First-principles data

Compound & Symmetry & System & Method & Remark & top zone-centre optical mode [cm^-1] & experiment \\
\hline
NiAs-type AlP & - & - & MACE-MPA-0 (machine-learned potential) & without LO-TO splitting & 290 & - \\
trigonal In$_3$GaB$_2$P$_6$ & P3m1 & on the lattice of In3GaB2As6 & r²SCAN & without LO-TO splitting & 682 & - \\
rhombohedral Al$_5$N$_2$P$_2$Sb & R3m & +2.25% uniaxial strain along [11-20] & PET-OMat-S (machine-learned potential) & without LO-TO splitting & 697 & - \\
monoclinic HfO2 & P21/c & +1% biaxial strain in the (010) plane & PBEsol & without LO-TO splitting & 766 & unstrained HfO2 (monoclinic, P21/c): highest zone-centre phonon = 774 cm⁻¹ (highest Raman-active mode, Raman spectroscopy) \\
PbSnS3 & C2/m & - & SevenNet-l3i5 (machine-learned potential) & without LO-TO splitting & 323 & - \\
rhombohedral Zr$_2$AuAl$_3$ & R$\bar{3}$m & - & HSE06 & without LO-TO splitting & 468 & - \\
hexagonal SrAuAs & P6$_3$/mmc & on the lattice of SrAgAs & PBEsol & doubtful: differences from other cells or methods may come from unequal k-meshes, smearings or other settings; without LO-TO splitting & 157 & - \\
orthorhombic AgCNS & - & -2% biaxial strain in the (001) plane & r²SCAN & without LO-TO splitting & 2178 & unstrained AgCNS (C2/c): highest zone-centre phonon = 2150 cm⁻¹ (powder, Raman) \\
hexagonal PbTe & P6$_3$/mmc & +1.6% uniaxial strain along [11-20], other dimensions held & GAM & without LO-TO splitting & 93 & unstrained PbTe (Fm-3m): highest zone-centre phonon = 31.69 cm⁻¹ (300 K, zone-centre TO phonon) \\
WC-type MoN & P-6m2 & +0.75% shear strain between [1-100] and [11-20] & HSE06 & without LO-TO splitting & 523 & - \\
tetragonal MnGaSi & I4/mmm & +2% biaxial strain in the (001) plane, other dimensions held & PBEsol & without LO-TO splitting & 445 & - \\
orthorhombic Sc$_3$InGa$_2$N$_6$ & Pmmm & - & PBEsol & without LO-TO splitting & 659 & - \\